According to GGA-PBEsol, a (001) film of CoNi2 (about 10 Å thick, with Si for the outermost Ni) has a density of states within about 0.2 eV of the Fermi level of 1.318 states/eV per atom, a spin polarisation near the Fermi level of -68.07 % and a largest spin moment on one atom of 1.672 μB.

At the GGA-PBEsol level, RhSr6Sb2(10-10) surface [P-62m, No. 189] (film thickness 22.5 Å) shows a density of states within about 0.2 eV of the Fermi level of 0.654 states/eV per atom.

According to HSE06, P substituting for N (site 1 of 7) in ZrTi5NbN7 [Cm] (1 in 21) has a substitution energy of 3.49 eV.

At the LDA level, Cd2Zn6SeTe7 [Pmm2, No. 25] (remark: doubtful: it includes the strain energy of another functional's geometry) shows an energy of formation of -0.26 eV per atom.

According to LDA, the (001) surface of scheelite-type CaMoO4 [I41/a] (8.5 Å film) has a calculated smallest direct gap of 3.299 eV. In experiments on bulk CaMoO4 (I41/a), the band gap is 3.87 eV (powder, optical band gap).

At the GGA-PBEsol level, Cd substituting for Hg in Mg2HgZnS4 [P3m1] (1 in 4) shows a calculated widest gap near the Fermi level of 1.282 eV and a calculated gap between filled and empty levels of 1.282 eV.

According to HSE06, W on the Ti site (WTi) in 211 MAX phase AlTi2C (site fraction 1/16) (remark: doubtful: it includes the strain energy of another functional's geometry) has a substitution energy of 0.88 eV.

At the GGA-PBEsol level, the (11-20) surface of CoCu [R-3m] (3.7 Å film) shows a surface energy of 2.41 J/m².

At the GGA-PBEsol level, the (11-20) surface of YLuO3 [R3c] (11.4 Å film) shows an ionization potential of 5.60 eV.

At the r2SCAN+rVV10 level, Ti on the Sc site (TiSc) in CsCl-type CoSc (site fraction 1/16) (remark: doubtful) shows a substitution energy of -0.38 eV.

According to HSE06, Sn2In3Mg(010) surface [Cmmm, No. 65] (film thickness 7.1 Å) has a work function of 4.04 eV.

At the HSE06+D3(BJ) level, neutral Cu in an interstitial position (Cu_i) in ZnSn3Cd2O6 [Cm, No. 8] (calculated in a cell of 24 atoms) (remark: doubtful) shows a calculated widest gap near the Fermi level of 0.589 eV.